With GFN1-xTB (tight binding), we obtain for ordered Sn0.25Ge0.375Si0.375 (Cm) a V/N of 25.1 Å³/atom.

Calculations on PdNO2Cl6 (Cmmm) (pressure: 1.5 GPa) with PBEsol+SOC yield a net magnetization of 0.07 μB per atom.

Calculations on Al2S2Te (I41md) with r2SCAN0 yield a calculated min. direct gap of 4.666 eV.

Calculations on Cs2RbWCl6 (Fm-3m) with DFT-r2SCAN yield a V/N of 32.8 Å³/atom.

Calculations on Ga2AlBP4 (P3m1) (+3% (10-10) biaxial strain) with PET-MAD-S 1.6 (machine-learned potential) yield a V/N of 19.0 Å³/atom.

With DFT (LDA), we obtain for TaWCoRu5 (Immm) a D(E) averaged from about 0.4 eV below to about 0.4 eV above E_F of 0.948 states/eV per atom and an enthalpy of mixing ΔH_mix from the I4/mmm end members Ta2CoRu5 and W2CoRu5 of -3.011 meV atom⁻¹.

With rev-vdW-DF2, we obtain for hexagonal WC (P-6m2) (under uniaxial strain of +1.6% in the [0001] direction) a softest optical mode frequency at q = 0 (negative if unstable) of 553.3 cm^-1.

With DFT-r2SCAN, we obtain for Ti4IrAg (P4/mmm) (pressure: 2 GPa) an a-axis length of 3.005 angstrom, a unit-cell parameter c of 10.69 angstrom, a ρ of 8.462 g/cm³, a ⟨d_NN⟩ of 2.739 angstrom, a distance from titanium to the closest atom in its first coordination shell of 2.669 angstrom and a longest Ti bond length in the first coordination shell of 3.401 angstrom.

With DFT-HSE06, we obtain for CdSnSe2 (P4/mmm) (in the CdHgSe2 lattice) a calculated bandgap of 0.00 eV.

Calculations on TaPt3 (Pm-3m) with EAM (force field) yield an elastic constant C11 of 187.3 GPa, an elastic constant C12 of 191.9 GPa and an elastic constant C44 of 54.70 GPa.

Calculations on Au2InGaS4 (I-4) (in the Ag2InGaS4 lattice) with DFT-PBEsol (remark: without LO-TO splitting) yield a highest phonon wavenumber at q = 0 (without LO–TO splitting) of 323 cm^-1.

With DFT-r2SCAN, we obtain for ordered Si0.5Ge0.5 (P-6m2) (strained +1.2% in shear between [0001] and [11-20]) (remark: without LO-TO splitting) a highest phonon wavenumber at q = 0 (without LO–TO splitting) of 468 cm^-1. Experiment gives Si0.5Ge0.5 (diamond-type random alloy, Fd-3m) a highest zone-centre phonon of 490 cm⁻¹ (film, 300 K, Raman scattering).

With SevenNet-0 (machine-learned potential), we obtain for CaIn3Zn (I4mm) a formation energy of -0.25 eV atom⁻¹.

Calculations on N2S3O (Cc) with rVV10 yield a softest optical mode frequency at q = 0 (negative if unstable) of 62.17 cm^-1.

Calculations on Zr5Al (Cmmm) with DFT-HSE06 yield a V/N of 21.8 Å³/atom.

Calculations on LaTi5Al4 (P4/mmm) with DFT-HSE06 yield a calculated bandgap of 0.00 eV.

Calculations on Nb2Ru (P-3m1) with HSE12s yield a D(E) averaged from about 0.2 eV below to about 0.2 eV above E_F of 0.324 states/eV per atom.

Calculations on Cd2HgSSe2 (P3m1) with N12 (remark: without LO-TO splitting) yield a highest phonon wavenumber at q = 0 (without LO–TO splitting) of 243 cm^-1.

With WC, we obtain for γ′-Ni3Al (uniaxially strained by +2% along [001], zero transverse strain) a net magnetization of 0.11 μB per atom. Experiment gives unstrained Ni3Al (L12, Pm-3m) a saturation moment per atom of 0.0575 μB.

With r2SCAN+SOC, we obtain for Cu2PbSTeSe (P21) a calculated bandgap of 0.00 eV.

Calculations on In3NPAs (Imm2) with DFT-HSE06 yield a calculated bandgap of 0.00 eV.

Calculations on CoPt2Sn (P4/mmm) (in the RhPt2Sn lattice) with DFT-PBEsol yield a net magnetization of 0.27 μB per atom.

Calculations on FeCo3Ni2Zn2N2 (Fmmm) with DFT-HSE06 yield a net magnetization of 0.74 μB per atom.

Calculations on W3SnSe4Te4 (Pmm2) (in the W3VSe4Te4 lattice) with TM yield a calculated bandgap of 0.00 eV.

Calculations on Ta2Pb2CGe3 (Pmm2) with MACE-MPA-0 (machine-learned potential) yield a V/N of 24.3 Å³/atom.

With mBJ, we obtain for Ag2GaBO4 (I-4) (+0.75% (001) biaxial strain) a calculated bandgap of 1.96 eV.

With DFT-r2SCAN, we obtain for In2Ga2AlN5 (Imm2) an effective mass of electrons of 0.14 mₑ.

Calculations on Mg4PdSn (I422) with DFT-r2SCAN yield a ρ of 4.232 g/cm³, a ⟨d_NN⟩ of 2.836 angstrom, an a-axis length of 6.901 angstrom, a unit-cell parameter c of 5.312 angstrom and an average distance from the Sn site to its 10 nearest neighbors of 2.872 angstrom.

With DFT-PBEsol, we obtain for Mn2FeAl3 (P4/mmm) (+2.25% shear strain between [001] and [110]) a net magnetization of 0.69 μB per atom.

Calculations on ZrHfGeS6 (P3m1) with rVV10 yield a softest optical mode frequency at q = 0 (negative if unstable) of 22.32 cm^-1.

Calculations on Cs2AlH5 (P4/mmm) with PET-MAD-S 1.6 (machine-learned potential) yield a formation energy of -0.28 eV atom⁻¹.

With MACE-MPA-0 (machine-learned potential), we obtain for V2Ag3 (I4/mmm) a formation energy of 0.36 eV atom⁻¹.